Formula  Space group  System  Functional  Remark  Mean atomic volume [Å³ per atom]  experimental value
GaAuSeTe  #187  -  r2SCAN+D3(BJ)  -  28  -
ScLiTe2  #164  -  DFT (r2SCAN)  -  26  -
Ga6AuCa  #123  at 5 GPa  DFT (r2SCAN)  -  18  -
Sc2PdSb3  P-4m2  -  DFT (PBEsol)  -  22  -
Ni2BaGe  #194  -  DFT (LDA)  -  19  -
ordered Sn0.25Si0.75O2  #71  -  rigid-ion Morse (force field)  -  9  -
MgSc4Co5  P4/mmm  -  MACE-MPA-0 (machine-learned potential)  -  15  -
Tl2Hf5N3  #166  -  PET-OMat-S (machine-learned potential)  -  16  -
Ag6InSb  I4/mmm  -  DFT (r2SCAN)  -  19  -
Ir2FeMo  #123  -  DFT (LDA)  -  13  -
Y2S3  Fddd  -  DFT (PBEsol)  -  25  Y2S3 (P21/m): volume 23.57 Å³/atom (293 K, diffraction)
Al4InGaP4As2  Cm  -  DFT (r2SCAN)  -  22  -
Co6TiGe6  #191  -  MACE-MPA-0 (machine-learned potential)  -  13  -
TiYH6  #225  -  SevenNet-l3i5 (machine-learned potential)  -  16  -
FePdNi  Cmcm  -  PET-OMat-S (machine-learned potential)  -  12  -
tetragonal tungstic oxide  #130  -1.5% uniaxial strain along [001]  DFT (r2SCAN)  doubtful: the cell's symmetry or starting geometry may have kept it from a lower structure  14  unstrained WO3 (P4/ncc): volume 13.74 Å³/atom (diffraction)